{"compound": "rutile (TiO2)", "method": "DFT (r2SCAN)", "density [g/cm³]": 4.250, "mean distance to the nearest neighbour [Å]": 1.948, "lattice constant a [Å]": 4.597, "lattice constant c [Å]": 2.954, "mean distance from the Ti site to its 6 nearest neighbours [Å]": 1.959, "measured": "density = 4.26 g/cm³ (rutile, specific gravity), a = 4.594, c = 2.959 Å (rutile)"}
{"compound": "Au3CuSn4", "space_group": "P2/m", "method": "DFT (PBE)", "volume [Å³/atom]": 22.7}
{"compound": "4H-Ag", "method": "DFT (PBE)", "volume [Å³/atom]": 17.8, "measured": "volume = 18.04 Å³/atom (diffraction)"}
{"compound": "Pb2TiSiO6", "space_group": "Fm-3m", "method": "DFT (PBE)", "hole mass (harmonic mean over directions) [m_e]": 0.442}
{"compound": "KSrCO3F", "space_group": "P-6m2", "system": "+2% biaxial strain in the (0001) plane, other dimensions held", "method": "PET-OMat-S+D3(BJ) (machine-learned potential)", "energy relative to the unstrained cell [meV/atom]": 4.855, "mean in-plane stress, positive in tension [GPa]": 2.254}
{"compound": "TiYO3", "space_group": "P3m1", "system": "at 20 GPa", "method": "LAK", "density of states within about 0.2 eV of the Fermi level [states/eV per atom]": 0.326, "spin polarisation near the Fermi level [%]": 100, "largest spin moment on one atom [μB]": 0.910, "measured": "TiYO3 (Pnma) at ambient pressure: ordered moment = 0.77 μB (powder, for Ti, low temperature, neutron diffraction)"}
{"compound": "Hf3SSe5", "space_group": "P3m1", "method": "PET-OMAD-S+D3(BJ) (machine-learned potential)", "lowest optical phonon at the zone centre (negative if imaginary) [cm⁻¹]": 26.75}
{"compound": "ordered Sc0.25Ga0.25Al0.5N", "space_group": "Cm", "system": "at 7.5 GPa", "method": "DFT (PBEsol)", "mean electron mass [m_e]": 0.30}
{"compound": "ZrSnTe4", "system": "two-dimensional (2D) nanosheet", "method": "hybrid DFT (HSE06)", "remark": "doubtful: this k-mesh is coarse for a metal", "work function [eV]": 5.32}
{"compound": "BaSrHf2O6", "space_group": "P4/mmm", "system": "+0.5% uniaxial strain along [001]", "method": "SCAN", "energy relative to the unstrained cell [meV/atom]": 0.305, "uniaxial stress, positive in tension [GPa]": 1.625}
{"compound": "ordered In0.5Ga0.5P0.5Sb0.5", "space_group": "P3m1", "system": "+1% biaxial strain in the (0001) plane", "method": "PET-MAD-S 1.6 (machine-learned potential)", "lowest optical phonon at the zone centre (negative if imaginary) [cm⁻¹]": 46.86}
{"compound": "open-framework Si (Si24)", "method": "EDIP (force field)", "shear modulus (Hill average) [GPa]": 25.66, "Young's modulus (Hill average) [GPa]": 70.42, "energy relative to the diamond structure [meV/atom]": 176.1, "Poisson's ratio (Hill average)": 0.372, "Vickers hardness (empirical estimate) [GPa]": 3.875, "longitudinal speed of sound in a polycrystal [km/s]": 7.763, "measured": "Si (Fd-3m): shear modulus = 64.1 GPa, Poisson's ratio = 0.27 (298 K); Si (cubic, Fd-3m): Knoop hardness = 1150 kgf/mm² (298 K), longitudinal speed of sound = 9 km/s; Si (phase not stated): Young's modulus = 164 GPa (polycrystal, indentation modulus, as-grown fluidized-bed granules, nanoindentation)"}